Simulation summary

r2SCAN meta-GGA gives cubic Gd3GaN (Pm-3m, No. 221) (remark: the magnetic order is undecided) a net spin moment of 4.4 μ_B/atom.

r2SCAN+D4 gives rhombohedral TbBiTe3 (R3m, No. 160) a volume of 35 Å3/atom.

r2SCAN meta-GGA predicts that the (110) surface of Cu2SnTeS2 (Cmc21) has a surface energy of 0.3 J/m².

r2SCAN meta-GGA predicts that a neutral missing N atom (VN) in orthorhombic Ca5Ga2N4 (Cmce, No. 64) (N-rich growth conditions) has a ΔEf of 1.9 eV.

r2SCAN meta-GGA predicts that orthorhombic LiGeAsTe (Pca21, No. 29) has a volume of 26 Å3/atom.

r2SCAN+rVV10 gives tetragonal ScNbNi2Sn2 (I-42d, No. 122) a mass density of 7.56 g/cm3, an energy relative to competing phases of -117 meV atom⁻¹ and an atomisation energy per atom of 5.23 eV atom⁻¹.

HSE06 hybrid DFT gives sodalite-type Sr4Al6O12S a computed smallest direct gap of 4.46 eV.

r2SCAN meta-GGA predicts that tetragonal ordered Mg0.5Zn0.5S (I-42d, No. 122) has a volume of 21 Å3/atom.

r2SCAN meta-GGA predicts that orthorhombic ZnAs (zinc monoarsenide) (Pbca, No. 61) has a bulk modulus of 73 GPa.

HSE06 hybrid DFT gives triclinic La8TaV7O32 (P1, No. 1) a mass density of 5.33 g/cm3 and an energy relative to competing phases of 41 meV atom⁻¹.

HSE06 hybrid DFT gives orthorhombic LaCd3As3 (Cmcm, No. 63) a computed bandgap of 1.0 eV.

r2SCAN meta-GGA predicts that the (021) surface of orthorhombic Fe2CoGe (Pmmn, No. 59) has a surface energy of 1.5 J/m².

r2SCAN+rVV10 gives orthorhombic TaRuSi (Ima2, No. 46) a mass density of 11.90 g/cm3, an energy relative to competing phases of 27 meV atom⁻¹, an atomisation energy per atom of 7.30 eV atom⁻¹ and a total density of states (TDOS) at EF of 0.58 per eV per atom.

r2SCAN+rVV10 gives the (110) surface of Rb3GdBr6 (C2) a surface energy of 0.2 J/m².

r2SCAN+rVV10 predicts that Hg2NpO4 (P-1) has a heat of formation of -1.8 eV atom⁻¹.

r2SCAN meta-GGA gives monoclinic FeCo6 (C2/m, No. 12) (remark: 74% if the elements aren't told apart) a relative area of the most exposed facet family in the Wulff construction of 26 %.

HSE06 hybrid DFT gives BaIn2Te4 (Cccm) a computed bandgap of 1.7 eV.

GGA-PBEsol predicts that cubic Zr31TiN32 (Pm-3m, No. 221) has a mass density of 7.36 g/cm3, an energy relative to competing phases of 10 meV atom⁻¹ and a total density of states (TDOS) at EF of 0.33 per eV per atom.

HSE06 hybrid DFT predicts that M'-yttrium tantalate has a heat of formation of -3.4 eV atom⁻¹. When YTaO4 (P2/c) is measured, the formation enthalpy is -3.571 eV/atom (M' monoclinic, powder, 298 K, oxide melt solution calorimetry with literature oxide enthalpies).

r2SCAN meta-GGA predicts that monoclinic LuTiTaO6 (P21/c, No. 14) has a volume of 11 Å3/atom.

r2SCAN meta-GGA gives rhombohedral Ti5C3As2 (R-3m, No. 166) a bulk modulus of 194 GPa.

r2SCAN+rVV10, against HSE06's band edges gives Ag on Zn's site in MgZnSn2As4 (I-4) an acceptor level position above Ev of 0.17 eV, a depth of the defect's deepest level from the nearer band edge of 0.17 eV, a peak emission energy Eem of the defect of 0.74 eV and a classical capture barrier of 2.02 eV.

r2SCAN+rVV10 predicts that a neutral missing O atom (VO) in orthorhombic Pr3GaO6 (Cmc21, No. 36) (remark: 4f moments left out) has a change in total cell magnetization due to one vacancy of 0.00 μ_B.

r2SCAN meta-GGA predicts that tetragonal MgCdGe2As4 (I-4, No. 82) has a computed bandgap of 0.7 eV.

r2SCAN meta-GGA predicts that Hf2IrN2 (I4/mmm) has a heat of formation of -0.9 eV atom⁻¹.

r2SCAN meta-GGA predicts that orthorhombic Sr4Ru3O10 (Cmce, No. 64) has a volume of 13 Å3/atom. In the lab, it shows a volume of 12.87 Å³/atom (diffraction).

GGA-PBEsol predicts that Nb2CS MAX phase has a volume of 13 Å3/atom.

r2SCAN, against HSE06's band edges gives Mg at an interstitial site (Mg_i) in monoclinic Ba2ZnO3 (C2/c, No. 15) an EC − ED of 1.25 eV and a depth of the defect's deepest level from the nearer band edge of 1.25 eV.

HSE06 hybrid DFT predicts that monoclinic Ca2Mn3O8 (C2/m, No. 12) has a computed bandgap of 3.5 eV.

r2SCAN+rVV10 predicts that the (11-20) surface of rhombohedral ordered Mg0.5Hg0.5Te (R3m, No. 160) (remark: on (11−20), O next to Mg, H to Mg and Te) has an activation barrier Ea for H2O(ads) dissociation with the exchange-correlation functional employed of 1.17 eV and a H2O dissociation TS energy (functional used in this trial) of -0.01 eV.

r2SCAN meta-GGA predicts that orthorhombic Ti6SnBi (Amm2, No. 38) has a mean specific surface energy of the Wulff polyhedron of 1.349 J/m², a flatness of the equilibrium crystal shape of 1, an elongation of the Wulff polyhedron of 1.18, a Wulff crystal sphericity of 0.92 and a formation energy of a 5 nm nanoparticle of -0.040 eV atom⁻¹.

r2SCAN meta-GGA predicts that fluorite-type AuGa2 has a bulk modulus of 88 GPa.